Within DFT-PBEsol, K$_{2}$GaO$_{2}$F in P-3m1 is found to have an elastic constant C33 of 186.7 GPa, an elastic constant C44 of 46.98 GPa, a Poisson's ratio (Hill average) of 0.309, a longitudinal speed of sound in a polycrystal of 5.818 km/s, a transverse speed of sound in a polycrystal of 3.056 km/s and an elastic Debye temperature of 428.2 K. RbP$_{3}$ in I4/mcm was studied in DFT-PBEsol (remark: doubtful), where its mean electronic relative permittivity equals 5.832 and its long-wavelength refractive index (mean over directions) equals 2.415. Within DFT-HSE06, In$_{2}$GaAl$_{2}$N$_{5}$ in I-4m2 is found to have a computed band gap of 2.18 eV. Within DD-r2SCANH+SOC, Mg$_{2}$CdHgS$_{2}$Se$_{2}$ in Pmm2 is found to have a computed band gap of 2.52 eV. Within N12, Cd$_{2}$HgS$_{3}$ in Cmc2$_{1}$ is found to have a volume of 25.1 Å³ per atom. Within SevenNet-l3i5 (machine-learned potential), HfGeSe$_{4}$ in I4$_{1}$/a is found to have a shear modulus (Hill average) of 22.11 GPa, a Young's modulus (Hill average) of 60.11 GPa, an elastic constant C11 of 102.8 GPa, an elastic constant C12 of 59.91 GPa, an elastic constant C13 of 52.29 GPa and an elastic constant C33 of 106.1 GPa. Within PBEsol+DMFT, Ba$_{2}$V$_{3}$O$_{9}$ in P2$_{1}$ (+1% equibiaxial strain in (001), other strain components zero) is found to have a largest lasting moment of a d shell in the paramagnet of 0.996 μB and a largest instantaneous moment of a d shell of 1.577 μB. Within DFT-r2SCAN, CdHgC4N4Se3S in P1 (remark: doubtful) is found to have a hole mass (harmonic mean over directions) of 3.390 m_e. cubic perovskite CaNbO3 in Pm-3m was studied in DFT-HSE06, where its energy of formation equals -2.77 eV per atom. Within DFT-HSE06, L10 VPt (+2% equibiaxial strain in (001), other strain components zero) is found to have a density of states within about 0.2 eV of the Fermi level of 0.451 states/eV per atom, a mean Fermi velocity of 6.584 10⁵ m/s, an energy relative to the unstrained cell of 21.53 meV/atom and a mean in-plane stress, positive in tension of 11.80 GPa. Within DFT-HSE06, V$_{6}$CuNi in Pm-3 is found to have a lowest optical phonon at the zone centre (negative if imaginary) of 106.7 cm⁻¹. LuCu$_{4}$In in F-43m was studied in DFT-r2SCAN, where its energy of formation equals -0.32 eV per atom. Pb$_{2}$HgSn$_{3}$Se$_{6}$ in C2/m (ε = -3% along [010], all other strain components zero) was studied in DFT-HSE06, where its computed band gap equals 0.37 eV. Within DFT-PBEsol, Ca$_{2}$In in I4/mmm is found to have a volume of 31.9 Å³ per atom. Experimentally, Ca2In (Pnma) has a volume of 32.53 Å³/atom (diffraction). CsNa2H3 in Immm was studied in DFT (LDA), where its hole mass (harmonic mean over directions) equals 0.911 m_e, its shear modulus (Hill average) equals 12.77 GPa, its Young's modulus (Hill average) equals 31.58 GPa, its Poisson's ratio (Hill average) equals 0.237 and its longitudinal speed of sound in a polycrystal equals 3.634 km/s. RbCdAlBr$_{6}$ in P312 was studied in DFT-PBEsol, where its elastic constant C33 equals 14.84 GPa, its elastic constant C44 equals 5.69 GPa, its Poisson's ratio (Hill average) equals 0.325, its longitudinal speed of sound in a polycrystal equals 2.470 km/s, its transverse speed of sound in a polycrystal equals 1.257 km/s and its elastic Debye temperature equals 129.3 K.